Calculated properties

SevenNet-0 (machine-learned potential) predicts that CuInF4 in R-3m, #166 has a volume of 12.8 A^3/atom.
PBEsol gives CrFe4 in C2/m, #12 (+3.6% [001] uniaxial strain) (remark: doubtful) a volume of 11.2 A^3/atom.
MACE-MPA-0 (machine-learned potential) gives CdBe3SeTe3 in Pmm2, #25 a volume of 24.5 A^3/atom.
PW91 predicts that ZrO2 in P4_2/nmc, #137 has a volume of 11.4 A^3/atom. In the lab, it shows a volume of 11.16 Å³/atom (diffraction).